LDA (VWN) gives WVAs2Cl2 (P-6m2, No. 187) a calculated band gap of 0.0 eV. HSE06@PBE gives In3Ga4AlSe8 (P3m1, No. 156) ([1-100] axis strained by +2%, remaining dimensions unchanged) a calculated band gap of 1.1 eV. revTPSS gives hexagonal CsMgCl3 (P63/mmc) (-3% biaxial strain in the (0001) plane) a calculated band gap of 5.7 eV. As measured, unstrained CsMgCl3 (P63/mmc) has a band gap of 8.5 eV. GW (G0W0@PBE) gives LuGaO3 (P3m1) (-2.4% biaxial strain in the (0001) plane) (remark: doubtful: the step to a band edge, which was taken from another method's bands, may not hold here) a calculated band gap of 0.3 eV. GW (G0W0@PBE) predicts that TiPBr (P3m1, No. 156) (ε_biax = -1.5% in the (0001) plane) has a calculated band gap of 1.5 eV. LAK predicts that FeCoPdCu (Pmmm, No. 47) (ε_biax = +1.5% in the (001) plane) has a calculated band gap of 0.0 eV. PBE0 gives Al2CS (R3m, No. 160) ([11-20] axis strained by +2%, remaining dimensions unchanged) a calculated band gap of 2.3 eV. DFT-HSE06 predicts that cubic boron phosphide has a calculated band gap of 2.0 eV. Measurements on it find a band gap of 2.0 eV (300 K). DFT-r2SCAN predicts that Ti4V3N7 (C2/m, No. 12) (under uniaxial strain of -1% in the [100] direction) has a calculated band gap of 0.0 eV. DFT-PBE predicts that HfZrTi2S8 (Cmm2) (+1% biaxial strain in the (001) plane) has a calculated band gap of 0.2 eV. HSE06@PBE predicts that W2SSe3 (P3m1, No. 156) has a calculated band gap of 1.2 eV. WC gives ZrPtGe2Si2 (C2, No. 5) a calculated band gap of 0.0 eV. PBE+D3(BJ) predicts that MgCdPI (P3m1, No. 156) (ε_biax = +0.5% in the (0001) plane) has a calculated band gap of 0.5 eV. DFT-HSE06 predicts that ScGa2AlO6 (Cm, No. 8) has a calculated band gap of 4.4 eV. DFT-PBEsol gives In2Ga3Al3N8 (Pm) (Pm order with 67% unlike pairs) a calculated band gap of 1.1 eV. DFT-r2SCAN predicts that hexagonal close-packed magnesium (ε_biax = +1.5% in the (10-10) plane) has a calculated band gap of 0.0 eV. As measured, unstrained Mg (P63/mmc) has a band gap of 0 eV (a metal, no gap). revTPSS gives TiSiC2 (P3m1, No. 156) a calculated band gap of 0.8 eV. HSE06@PBE gives LiAgTaNbO6 (R3) (+2% uniaxial strain along [1-100], other dimensions held) a calculated band gap of 4.0 eV. MS2 gives a sheet of NbSnSe2Te2 a calculated band gap of 0.0 eV. DFT-r2SCAN predicts that potassium hexabromoselenate (K2SeBr6) (Fm-3m, No. 225) has a calculated band gap of 1.9 eV. DFT (LDA) gives SnZnO2 (P4mm) a calculated band gap of 1.4 eV. DFT-PBE gives α-LiGaO2 (R-3m) a calculated band gap of 4.1 eV. Experimentally, LiGaO2 (Pna21) has a band gap of 5.2 eV. DFT-PBE predicts that Cd7S3Se2Te2 (Imm2) (+1% biaxial strain in the (010) plane, other dimensions held) has a calculated band gap of 0.3 eV. DFT-PBEsol gives RhAl3 (Pm-3m, No. 221) (under uniaxial strain of -1% in the [111] direction) a calculated band gap of 0.0 eV.